How well do first-principles methods describe Mn3(PO4)2 (P21/c)?

Volume. Calculations give 11.78 Å³/atom with r²SCAN+rVV10, 12.08 Å³/atom with r²SCAN+U, 12.36 Å³/atom with hybrid DFT (HSE06) and 12.55 Å³/atom with PBE+U. Experiment gives 12.00 Å³/atom (diffraction).